Computed values

HSE06 run on CaPd4P2 (space group P42/mnm), lanthanum atom occupying a calcium lattice site, 1/4 substitution finished: density of states within about 0.4 eV of the Fermi level = 0.336 states/eV per atom
GGA-PBEsol run on Ti2CrCoPt2Al2 (space group P-4m2) finished: density of states within about 0.4 eV of the Fermi level = 0.587 states/eV per atom, spin polarisation near the Fermi level = 11.83 %, largest spin moment on one atom = 1.107 μB
HSE06 run on Ru2CuAl3, (010) film, about 12 Å thick ({110} on the underlying cubic axes), with Co for the outermost Ru finished: net magnetic moment = 0.28 μB per atom
r²SCAN run on UV2O6 (space group P-31m), neutral hydrogen interstitial, supercell size: 27 atoms finished: net spin moment of the cell = 13 μB, largest spin moment on one atom = 1.498 μB
GGA-PBEsol run on TaRh4Al5 (space group P4/mmm) finished: elastic constant C33 = 274.1 GPa, elastic constant C44 = 126.7 GPa, Poisson's ratio (Hill average) = 0.277, longitudinal speed of sound in a polycrystal = 6.213 km/s, transverse speed of sound in a polycrystal = 3.449 km/s, elastic Debye temperature = 477.3 K
HSE06 run on In2S2Se, antimony atom occupying a selenium lattice site in a sheet, 25% Sb substitution (remark: doubtful: the moment doesn't fit the electron count, so bands are partly filled on this k-mesh) finished: calculated gap between filled and empty levels = 0.000 eV, net spin moment of the cell = 1.5 μB, largest spin moment on one atom = 0.464 μB
LDA run on (0 0 1) TaTi4C5 surface (space group I4/m), 8.7 Å thin film (remark: doubtful: it includes the strain energy of another functional's geometry) finished: surface energy = 2.18 J/m²
r2SCAN+SOC run on Zr6Ti12O (space group R-3m), neutral hydrogen interstitial, relative to the pure elements, supercell of 38 atoms (remark: doubtful: it includes the strain energy of another functional's geometry) finished: formation energy = -0.53 eV
HISS run on (0 0 1) NbAu2 surface (space group I4/mmm), 6.0 Å thin film finished: calculated band gap = 0.00 eV
HSE06+D3(BJ) run on Nb2W2S5Te3 (space group Cm), Br substituting for S (site 2 of 5), 1 in 10 (remark: doubtful: the cells may differ in a second way, such as a distortion that only some of them made, so their differences needn't come from the stated change) finished: density of states within about 0.4 eV of the Fermi level = 0.236 states/eV per atom
r²SCAN run on monoclinic barium orthotitanate, gadolinium atom occupying a titanium lattice site, 1/4 substitution (remark: doubtful: it includes the strain energy of another functional's geometry) finished: substitution energy = 3.73 eV
HSE06 run on SrPdNiZn (space group R3m) (remark: doubtful: it includes the strain energy of another functional's geometry) finished: formation energy = -0.41 eV per atom
LDA (VWN) run on CrSeI (space group P21/m), antimony atom occupying a selenium lattice site, 1/8 substitution finished: calculated gap between filled and empty levels = 0.184 eV
GGA-PBEsol run on (11-20) K2Na2HgAs2 surface (space group R-3m), 13.3 Å thin film finished: ionization potential = 3.23 eV
r²SCAN run on ScNiSi (space group Imma) finished: volume = 14.0 Å³ per atom [observed: ScNiSi (Pnma): volume = 14.81 Å³/atom (diffraction)]
GGA-PBEsol run on Cd4HgO5 (space group C2/m), chlorine atom occupying an oxygen lattice site (next to 6 Cd), 1/15 substitution finished: substitution energy = 0.90 eV